DFT results

When Rb3TiCl4F2 (space group I4/mmm) is calculated with r2SCAN+U+rVV10, the V/N is 27.5 A^3/atom.

We ran r2SCAN+rVV10 on orthorhombic PHF2 (space group P2_12_12_1) and found that its V/N is 12.3 A^3/atom.

We ran r2SCAN+rVV10 on monoclinic SrAg2SnSe2S2 (space group C2) and found that its V/N is 24.9 A^3/atom.

When hexagonal Ti2Fe3Al (space group P6_3/mmc) is calculated with DFT-r2SCAN, the V/N is 13.5 A^3/atom.

When cubic MgNi4Ag (space group F-43m) is calculated with DFT-r2SCAN, the V/N is 12.7 A^3/atom.

When cubic ZrCo2Zn (space group Fm-3m) is calculated with DFT-r2SCAN, the V/N is 13.9 A^3/atom.

When tetragonal Sc2RhPt3Si4 (space group P-4m2) is calculated with DFT-r2SCAN, the V/N is 16.0 A^3/atom.

We ran DFT-r2SCAN on trigonal Y3Rh2Cu (space group P-3m1) and found that its V/N is 20.2 A^3/atom.

We ran DFT-r2SCAN on orthorhombic YSc3S4 (space group Cmmm) and found that its V/N is 18.6 A^3/atom.

We ran DFT-r2SCAN on La2Ni4CuB4 (space group C2/m) and found that its V/N is 12.8 A^3/atom.

Measurements on SiS2 (I-42d) find a volume of 21.34 Å³/atom (diffraction). We ran r2SCAN+rVV10 on monoclinic SiS2 (space group P2_1/c) and found that its V/N is 24.4 A^3/atom.

We ran DFT-r2SCAN on Hf3PdPt2ZnIn2 (space group Amm2) and found that its V/N is 18.4 A^3/atom.

We ran DFT-r2SCAN on orthorhombic LiRaYS3 (space group Cmcm) and found that its V/N is 24.6 A^3/atom.

When tetragonal Au9Zn4 (space group I4/m) is calculated with DFT-r2SCAN, the V/N is 16.4 A^3/atom.

We ran DFT-r2SCAN on monoclinic MnAu3Zn4 (space group C2/m) and found that its V/N is 15.6 A^3/atom.

When orthorhombic Cu6InGe (space group Pmm2) is calculated with DFT-r2SCAN, the V/N is 13.1 A^3/atom.